First-principles data

With r²SCAN, we obtain for Mn2CaSrO2S2 (P3m1, trigonal) a volume per atom of 18.8 Å³ per atom.
With r2SCAN+U+rVV10, we obtain for RuMnLiCl6 (P312, trigonal) a net magnetic moment μ of 0.00 Bohr magnetons per atom.
Calculations on ordered PbBr0.5Cl1.5 (Pmc21, orthorhombic) with a fit to the RPA's screening (on r2SCAN's bands) yield a reciprocal screening length of 1.23 Å⁻¹.
Calculations on Ta5Ge2C3 (R-3m, rhombohedral) with GGA-PBE yield a computed band gap of 0.00 eV.
Calculations on PtSe2 (P-3m1, trigonal) with r²SCAN yield a volumetric mass density of 8.40 g/cm3, an energy relative to competing phases of -114 meV per atom and a cohesion energy of 4.04 eV/atom. In experiments on it, the density is 9.53 g/cm³.
Calculations on Fe2LaSrO6 (C2, monoclinic) with r²SCAN yield a volumetric mass density of 6.19 g/cm3, an energy relative to competing phases of 9 meV per atom, a cohesion energy of 5.74 eV/atom and a DOS at E_F of 0.14 per eV per atom.
Calculations on Mg2CaTeO6 (R3, rhombohedral) with r²SCAN yield a high-frequency dielectric constant ε_∞ (r2SCAN) of 3.36.
With r²SCAN, we obtain for MnCa2Sb2 (P42/mcm, tetragonal) a volume per atom of 28.6 Å³ per atom.
With r²SCAN, we obtain for Ni3Ce2Si5 (Ibam, orthorhombic) an E_f of -0.78 eV/atom.
With r²SCAN, we obtain for CeSn4As5 (R-3m) an E_f of -0.33 eV/atom.
With r²SCAN, we obtain for BiSnIn4Ce2 (I4/mmm, tetragonal) an E_f of -0.57 eV/atom.
Calculations on Fe2K3Cl9 (P-3m1, trigonal) with r2SCAN+U+rVV10 yield an E_f of -1.59 eV/atom.
With r²SCAN, we obtain for Sc3Tl (Pm-3m) a volumetric mass density of 6.10 g/cm3, an energy relative to competing phases of 8 meV per atom, a cohesion energy of 3.82 eV/atom and a DOS at E_F of 0.62 per eV per atom.
With r2SCAN+U, we obtain for MnCuF4 (P21, monoclinic) a computed minimum direct band gap of 1.44 eV.
With GGA-PBE, we obtain for Ni2V3MgB4 (Pmmm, orthorhombic) a net magnetic moment μ of 0.00 Bohr magnetons per atom.
Calculations on Be2PtMn (Fm-3m, cubic) (transition: Curie) with PBE force theorem yield a Curie-Weiss temperature Θ_CW from force-theorem exchange parameters of 543 K, a magnon bandwidth from the magnetic force theorem of 136 meV and a spin-wave stiffness constant (magnetic force theorem) of 345 meV Å².
Calculations on InCuNa2F7 (Imma, orthorhombic) with r²SCAN yield a computed band gap of 1.02 eV.
Calculations on PdNiCl4 (P21/m, monoclinic) with r2SCAN+U+rVV10 yield a largest atomic magnetic moment of 1.66 Bohr magnetons and a saturation magnetisation μ_0M_s of 0.17 T.
With r²SCAN, we obtain for Ra2ScTaO6 (Fm-3m) a computed minimum direct band gap of 3.63 eV.
Calculations on Fe2CsF7 (Cmcm, orthorhombic) with r2SCAN+U yield an E_f of -2.75 eV/atom.
Calculations on In2HgSe4 (Fd-3m, cubic) with r2SCAN+rVV10 yield a volume per atom of 26.6 Å³ per atom. When In2HgSe4 (I-4) is measured, the volume is 28.00 Å³/atom (diffraction).
Calculations on MnZnCl4 (Cmcm, orthorhombic) with r2SCAN+U+rVV10 yield an E_f of -1.47 eV/atom.
With r2SCAN+U+rVV10, we obtain for CoLi2I4 (I-42m, tetragonal) an E_f of -0.89 eV/atom.
With r²SCAN, we obtain for Sc3NiPt3 (R-3) an E_f of -1.06 eV/atom.